Simulation summary

L12 Pt₃Mn by r²SCAN → volume 15.0 Å³ per atom [observed: volume 14.83 Å³/atom (diffraction)]
NaW₂S₄ (P2/m) by MACE-MPA-0 (machine-learned potential) → volume 19.1 Å³ per atom
EuNdC₅ (C2/c) by PBE+U → volume 15.0 Å³ per atom
YSc₅GaN₇ (Cm), +1.6% biaxial strain in the (001) plane by PET-OMAD-S+D3(BJ) (machine-learned potential) → volume 11.4 Å³ per atom
B2 ruthenium monosilicide, -1.5% uniaxial strain along [001] by RPBE → volume 12.7 Å³ per atom
aluminum nitride by rVV10 → volume 10.7 Å³ per atom [observed: volume 10.43 Å³/atom (diffraction)]
SnMoS₂Se₂ (P3m1), +0.75% biaxial strain in the (0001) plane by r2SCAN+rVV10 → volume 21.8 Å³ per atom
Ga2AsBi (P-4m2), at 1 GPa by PET-OMat-S (machine-learned potential) → volume 22.8 Å³ per atom
Ti3Ru5RhAl3 (P4mm), +3% uniaxial strain along [100] by GGA-PBE → volume 14.3 Å³ per atom
Na₂HCl (P4/mbm) by GGA-PBE → volume 18.9 Å³ per atom
Ga4SbAs3 (P-43m) by PET-OMAD-S (machine-learned potential) → volume 24.1 Å³ per atom
Tl₄O₃ (P2₁/m) by DFT-LDA → volume 18.6 Å³ per atom
ZrPdSe₄ (P2/m), -1.2% uniaxial strain along [001] by DFT-LDA → volume 21.2 Å³ per atom
AlGaO3 (Pnma) by MACE-MPA-0 (machine-learned potential) → volume 9.5 Å³ per atom
Er12Fe2In3 (I4/mmm) by GGA-PBE → volume 26.5 Å³ per atom
K₆ZnS₄ (P6₃mc) by PBE+U → volume 29.4 Å³ per atom